Calculated properties

ordered Al₀.₂₅Ga₀.₇₅N [P4̄3m] by DFT-PBEsol → crystallographic density Dx 5.441 g/cc, average nearest-neighbour interatomic distance 1.915 Å, lattice parameter a 4.468 Å, average bond length from Ga to its 4 closest atoms 1.948 Å, average bond length from Al to its 4 closest atoms 1.896 Å
Li₄AsP₃Se₈ [Cm] by DFT-PBEsol → crystallographic density Dx 4.321 g/cc, average nearest-neighbour interatomic distance 2.397 Å, lattice parameter a 12.88 Å, unit cell dimension b 7.637 Å, lattice parameter c 7.603 Å, β (conventional cell) 121.8 degrees
ordered Mg₀.₄Zn₀.₂Cd₀.₄O [Cm] by DFT-PBEsol → crystallographic density Dx 5.182 g/cc, average nearest-neighbour interatomic distance 2.013 Å, lattice parameter a 11.23 Å, unit cell dimension b 3.344 Å, lattice parameter c 8.265 Å, β (conventional cell) 120.1 degrees
In3GaSe2S2 [P3m1] by PBE+D3(BJ) → crystallographic density Dx 4.992 g/cc, average nearest-neighbour interatomic distance 2.553 Å, lattice parameter a 3.875 Å, lattice parameter c 16.28 Å, average bond length from In to its 4 closest atoms 2.624 Å, average bond length from Ga to its 4 closest atoms 2.485 Å
ordered AlSb₀.₇₅As₀.₂₅ [P4̄3m] by DFT-PBEsol → crystallographic density Dx 4.117 g/cc, average nearest-neighbour interatomic distance 2.567 Å, lattice parameter a 6.046 Å, average bond length from As to its 4 closest atoms 2.514 Å, average bond length from Sb to its 4 closest atoms 2.655 Å
ordered ZrSn₀.₅Ge₀.₅O₄ [P2/m] by DFT-PBEsol → crystallographic density Dx 5.870 g/cc, average nearest-neighbour interatomic distance 2.000 Å, lattice parameter a 4.740 Å, unit cell dimension b 3.149 Å, lattice parameter c 9.511 Å, β (conventional cell) 91.07 degrees
ordered Cd₀.₄Zn₀.₆O [Imm2] by DFT-PBEsol → crystallographic density Dx 6.211 g/cc, average nearest-neighbour interatomic distance 2.011 Å, lattice parameter a 3.336 Å, unit cell dimension b 17.19 Å, lattice parameter c 4.673 Å, average bond length from Cd to its 4 closest atoms 2.188 Å
Ti₂CO₆ [C222] by DFT-PBE → crystallographic density Dx 2.438 g/cc, average nearest-neighbour interatomic distance 1.579 Å, lattice parameter a 5.482 Å, unit cell dimension b 8.751 Å, lattice parameter c 5.785 Å, average bond length from Ti to its 4 closest atoms 1.816 Å
ordered W₀.₇₅Mo₀.₂₅S₁.₂₅Te₀.₂₅Se₀.₅ [Pm] by rev-vdW-DF2 → crystallographic density Dx 7.664 g/cc, average nearest-neighbour interatomic distance 2.460 Å, lattice parameter a 5.596 Å, unit cell dimension b 3.244 Å, lattice parameter c 13.05 Å, β (conventional cell) 90.98 degrees
ordered Sc₂Al₀.₅Ga₀.₅YN₄ [Fmmm] by DFT-PBEsol → crystallographic density Dx 5.127 g/cc, average nearest-neighbour interatomic distance 2.184 Å, lattice parameter a 6.312 Å, unit cell dimension b 9.236 Å, lattice parameter c 12.59 Å, average bond length from Ga to its 6 closest atoms 2.229 Å
ordered NbZr₀.₅Ti₀.₅O₄ [Pm] by DFT-PBEsol → crystallographic density Dx 5.923 g/cc, average nearest-neighbour interatomic distance 2.029 Å, lattice parameter a 5.283 Å, unit cell dimension b 3.260 Å, lattice parameter c 7.715 Å, β (conventional cell) 107.1 degrees
ordered In₀.₂₅Al₀.₇₅As₀.₂₅P₀.₂₅Sb₀.₅ [Pmm2] by DFT-PBE → crystallographic density Dx 4.136 g/cc, average nearest-neighbour interatomic distance 2.533 Å, lattice parameter a 4.276 Å, unit cell dimension b 8.484 Å, lattice parameter c 6.033 Å, average bond length from As to its 4 closest atoms 2.552 Å
ordered Sn₀.₅Si₀.₅O₂ [I4₁md] by DFT-PBEsol → crystallographic density Dx 5.811 g/cc, average nearest-neighbour interatomic distance 1.813 Å, lattice parameter a 6.381 Å, lattice parameter c 5.917 Å, average bond length from Si to its 6 closest atoms 1.843 Å
Ta2TeSe2S [P3m1] by PBE+D3(BJ) → crystallographic density Dx 8.756 g/cc, average nearest-neighbour interatomic distance 2.587 Å, lattice parameter a 3.455 Å, lattice parameter c 12.46 Å, average bond length from Se to its 3 closest atoms 2.595 Å, average bond length from Te to its 3 closest atoms 2.783 Å
ordered Sn₀.₅Ge₀.₅Sb [P3̄m1] by DFT-PBE → crystallographic density Dx 6.592 g/cc, average nearest-neighbour interatomic distance 2.978 Å, average bond length from Ge to its 6 closest atoms 2.934 Å, average bond length from Sn to its 6 closest atoms 3.110 Å
SrMgAlTaO₆ [F4̄3m] by DFT-PBE → crystallographic density Dx 5.930 g/cc, average nearest-neighbour interatomic distance 2.073 Å, lattice parameter a 7.752 Å, average bond length from Sr to its 12 closest atoms 2.741 Å, average bond length from Mg to its 12 closest atoms 2.741 Å
Li₄ZrPbO₆ [C2] by DFT-PBE → crystallographic density Dx 5.439 g/cc, average nearest-neighbour interatomic distance 2.088 Å, lattice parameter a 5.500 Å, unit cell dimension b 9.211 Å, lattice parameter c 5.489 Å, β (conventional cell) 112.0 degrees
Sn2Ge2SeS2Te [Pm] by rev-vdW-DF2 → crystallographic density Dx 5.295 g/cc, average nearest-neighbour interatomic distance 2.607 Å, lattice parameter a 4.694 Å, unit cell dimension b 3.973 Å, lattice parameter c 10.99 Å, β (conventional cell) 90.54 degrees
TaV3Nb2N6 [P-6] by DFT-PBEsol → crystallographic density Dx 8.101 g/cc, average nearest-neighbour interatomic distance 1.969 Å, lattice parameter a 5.036 Å, lattice parameter c 5.634 Å, average bond length from Ta to its 3 closest atoms 2.109 Å, average bond length from V to its 3 closest atoms 1.956 Å
TiNb2Co9 [Cmmm] by DFT-PBE → crystallographic density Dx 8.913 g/cc, average nearest-neighbour interatomic distance 2.541 Å, lattice parameter a 5.121 Å, unit cell dimension b 15.36 Å, lattice parameter c 3.620 Å, average bond length from Nb to its 12 closest atoms 2.567 Å
PtAuMg₆ [P6̄m2] by DFT-PBE → crystallographic density Dx 5.978 g/cc, average nearest-neighbour interatomic distance 2.892 Å, lattice parameter a 6.000 Å, lattice parameter c 4.792 Å, average bond length from Au to its 12 closest atoms 2.965 Å, average bond length from Pt to its 12 closest atoms 2.954 Å
Al₃Ni [Pm3̄m] by DFT-PBEsol → crystallographic density Dx 4.197 g/cc, average nearest-neighbour interatomic distance 2.693 Å, lattice parameter a 3.809 Å, average bond length from Al to its 12 closest atoms 2.693 Å, average bond length from Ni to its 12 closest atoms 2.693 Å [lab value: Al3Ni (ε, Pnma): density 3.95 g/cm³]
GeTiO3 [R-3] by DFT-PBEsol → crystallographic density Dx 4.011 g/cc, average nearest-neighbour interatomic distance 1.915 Å, lattice parameter a 4.980 Å, lattice parameter c 19.49 Å, average bond length from Ge to its 6 closest atoms 2.690 Å
WTeSe [Pm] by r2SCAN+rVV10 → crystallographic density Dx 9.265 g/cc, average nearest-neighbour interatomic distance 2.599 Å, lattice parameter a 5.920 Å, unit cell dimension b 3.422 Å, lattice parameter c 13.82 Å, β (conventional cell) 90.02 degrees
ordered Zn₀.₂₅Cd₀.₇₅O [P4̄3m] by DFT-PBEsol → crystallographic density Dx 6.434 g/cc, average nearest-neighbour interatomic distance 2.062 Å, lattice parameter a 4.938 Å, average bond length from Zn to its 4 closest atoms 1.981 Å, average bond length from Cd to its 4 closest atoms 2.196 Å
ZrSiO₄ (zirconium silicate) [P2] by DFT-PBEsol → crystallographic density Dx 3.238 g/cc, average nearest-neighbour interatomic distance 1.717 Å, lattice parameter a 5.881 Å, unit cell dimension b 5.593 Å, lattice parameter c 8.730 Å, β (conventional cell) 100.9 degrees [lab value: ZrSiO4 (zircon, I41/amd): density 4.68 g/cm³ (theoretical density)]
ordered Al₀.₂₅Ga₀.₇₅P [P4̄3m] by DFT-PBE → crystallographic density Dx 3.578 g/cc, average nearest-neighbour interatomic distance 2.382 Å, lattice parameter a 5.508 Å, average bond length from Al to its 4 closest atoms 2.379 Å, average bond length from Ga to its 4 closest atoms 2.387 Å
Y₃ScGaInN₆ [Cm] by DFT-PBEsol → crystallographic density Dx 6.341 g/cc, average nearest-neighbour interatomic distance 2.273 Å, lattice parameter a 16.81 Å, unit cell dimension b 3.323 Å, lattice parameter c 5.782 Å, β (conventional cell) 109.8 degrees
Cs₂PO₃F (cesium monofluorophosphate) [Pnma] by DFT-r2SCAN → crystallographic density Dx 4.132 g/cc, average nearest-neighbour interatomic distance 1.981 Å, lattice parameter a 8.338 Å, unit cell dimension b 6.371 Å, lattice parameter c 11.01 Å, average bond length from Cs to its 7 closest atoms 3.171 Å [lab value: a = 8.308, b = 6.381, c = 11.036 Å (240 K, X-ray diffraction, on the paper's own axes)]
RbH₂PO₄ (rubidium dihydrogen phosphate) [P2₁/m] by DFT-PBE → crystallographic density Dx 2.679 g/cc, average nearest-neighbour interatomic distance 1.464 Å, lattice parameter a 4.936 Å, unit cell dimension b 6.254 Å, lattice parameter c 7.621 Å, β (conventional cell) 106.0 degrees [lab value: RbH2PO4 (I-42d): density 2.858 g/cm³ (298 K)]
ordered Y₂Se₀.₅S₀.₅Te₂ [Imm2] by DFT (LDA) → crystallographic density Dx 4.949 g/cc, average nearest-neighbour interatomic distance 2.852 Å, lattice parameter a 4.440 Å, unit cell dimension b 19.18 Å, lattice parameter c 7.698 Å, average bond length from Se to its 3 closest atoms 2.612 Å
ordered In₂Te₂.₅S₀.₅ [Cm] by DFT-PBEsol → crystallographic density Dx 5.530 g/cc, average nearest-neighbour interatomic distance 2.674 Å, lattice parameter a 7.490 Å, unit cell dimension b 12.83 Å, lattice parameter c 7.464 Å, β (conventional cell) 108.9 degrees